metamunirite (NaVO3): theory against experiment

Density. Measurements give 2.92 g/cm³ (β, metamunirite, calculated from unit cell, X-ray) and 2.877 g/cm³ (β, metamunirite, synthetic, specific gravity). Calculations give 3.05 g/cm³ with r²SCAN+rVV10, 2.96 g/cm³ with DFT-r2SCAN and 2.82 g/cm³ with r²SCAN+U.

Volume. In the lab it is 13.85 Å³/atom (diffraction). Calculations give 13.7 Å³/atom with DFT-r2SCAN, 13.27 Å³/atom with r²SCAN+rVV10 and 14.38 Å³/atom with r²SCAN+U.